Computed values

Task: estimate the PBEsol result for In₃Sn (Fm3̄m, cubic).
Answer: V/N 26.0 Å³/atom

Q: What does PBE give for stannite Cu2CdSnS4 (I-42m)?
A: The V/N is 21.8 Å³/atom.

Task: estimate the PBE result for Cd₂Al₃CrS₈ (R3̄m, rhombohedral).
Answer: V/N 19.8 Å³/atom

Q: What does PBEsol give for AlIn3 (I4/mmm)?
A: The V/N is 23.5 Å³/atom.

Task: estimate the PBEsol result for VF3 (R-3c).
Answer: V/N 12.6 Å³/atom
Experiment gives it a volume of 12.95 Å³/atom (diffraction).

Q: What does PBE+D3(BJ) give for SbI₃Cl₇F (P1, triclinic)?
A: The V/N is 31.3 Å³/atom.

Task: estimate the r2SCAN result for AlB₃P₄ (P4̄3m, cubic).
Answer: V/N 13.9 Å³/atom

Q: What does PBEsol give for ordered Mg₀.₂Zn₀.₆Cd₀.₂O (Cm, monoclinic)?
A: The V/N is 12.5 Å³/atom.